First-principles data

Calculations on tetragonal AgGaSe2 (P-4m2, no. 115) with SevenNet-l3i5 (machine-learned potential) (remark: without LO-TO splitting) yield a top zone-centre optical mode of 239 cm-1. In experiments on AgGaSe2 (I-42d), the highest zone-centre phonon is 254.8 cm⁻¹ (Raman scattering).
With HSE06 hybrid DFT, we obtain for Ba2ScBiO6 (R-3) (+2% biaxial strain in the (0001) plane) a theoretical electronic band gap of 3.4 eV.
Calculations on tetragonal WO3 (P4/nmm, no. 129) (-2.4% (100) biaxial strain) with MS-PBEl yield a strain energy of 13.14 meV atom⁻¹ and a mean in-plane normal stress in the tension-positive convention of -6.094 GPa.
With HISS, we obtain for Mo3W5 (Cmmm) a N(E) within ~0.2 eV of E_F of 0.334 states/eV per atom.
Calculations on NiZnGa (Amm2) with PET-OMat-S (machine-learned potential) yield a bulk modulus B_0 of 101 GPa.
Calculations on monoclinic GaAlInB2N5 (Cm, no. 8) with r2SCAN meta-GGA yield an effective mass of electrons of 0.37 mₑ.
With PET-OMAD-S (machine-learned potential), we obtain for trigonal HgZn3S2Se2 (P3m1, no. 156) a G_VRH of 24.60 GPa, a Young's modulus (Voigt–Reuss–Hill average) of 65.41 GPa, a c11 of 95.96 GPa, a c12 of 49.14 GPa, a c13 of 41.56 GPa and a c33 of 119.1 GPa.
With revPBE0, we obtain for tetragonal InAl2N3 (I-4m2, no. 119) (+0.5% (001) biaxial strain) a theoretical E_g^dir of 3.662 eV.
With DFT (PBEsol), we obtain for cubic ordered Mg0.25Zn0.75Se (P-43m, no. 215) an effective mass of electrons of 0.11 mₑ.
With r2SCAN meta-GGA, we obtain for rhombohedral CdHg3ZnS5 (R3m, no. 160) (pressure: 1 GPa) a theoretical electronic band gap of 0.4 eV.
With PBEsol+DMFT, we obtain for cubic CrTe2 (Pa-3, no. 205) a max. long-lived d moment (PM state) of 3.862 μ_B and a max. d-shell μ_inst of 4.022 μ_B.
With B3LYP, we obtain for trigonal Bi4As2Se3 (P-3m1, no. 164) (-3% strain along the [1-100] axis, no transverse cell relaxation) a theoretical electronic band gap of 1.0 eV.
With rev-vdW-DF2, we obtain for orthorhombic Mg2LaYZn4In2 (C222, no. 21) a theoretical electronic band gap of 0.0 eV.
Calculations on orthorhombic ScCoC2 (Amm2, no. 38) with HSE06 hybrid DFT yield a mean atomic volume of 10 Å^3/atom.
Calculations on orthorhombic PtAgCuAl3 (Pmm2, no. 25) with DFT (PBEsol) yield a mean atomic volume of 17 Å^3/atom.
Calculations on trigonal GaAl3N2P2 (P3m1, no. 156) (+4.5% (0001) biaxial strain) with MACE-MPA-0 (machine-learned potential) (remark: without LO-TO splitting) yield a top zone-centre optical mode of 650 cm-1.
Calculations on LiLu2RuO6 (P21/c) with HISS yield a mean atomic volume of 11 Å^3/atom.
Calculations on tetragonal MgNbCo2 (P4/mmm, no. 123) with HSEsol yield a N(E) within ~0.2 eV of E_F of 0.368 states/eV per atom, an electron spin polarization in an energy window around E_F of 0.15 %, a G_VRH of 77.21 GPa, a Young's modulus (Voigt–Reuss–Hill average) of 185.4 GPa, a c11 of 211.3 GPa and a c12 of 66.29 GPa.
Calculations on orthorhombic ScTiCo2 (Cmmm, no. 65) with r2SCAN+rVV10 (remark: doubtful) yield a total magnetic moment per atom of 0.3 μB per atom.
With r2SCAN meta-GGA, we obtain for hexagonal NbNiAs (P-62m, no. 189) (at the lattice parameters of MoNiAs) an average nearest-neighbor distance ⟨d_NN⟩ of 2.383 angstrom and an average Nb-site bond length (15 nearest neighbors) of 2.850 angstrom.
With DFT (PBEsol), we obtain for orthorhombic BeCd2O3 (Imm2, no. 44) (-2.4% (001) biaxial strain) a mean atomic volume of 12 Å^3/atom.
With PET-OMat-S (machine-learned potential), we obtain for orthorhombic BaSrSc4In2Ga2 (Amm2, no. 38) a bulk modulus B_0 of 42 GPa.
Calculations on fluorite-type AuIn2 (+1.6% strain along the [111] axis, no transverse cell relaxation) with HISS yield a lowest zone-centre optic mode frequency (negative when imaginary) of 110.2 cm-1.
Calculations on tetragonal K2SeI4 (I4/mmm, no. 139) (strained +2.25% in shear between [001] and [110]) with DD-r2SCANH yield a theoretical E_g^dir of 3.217 eV.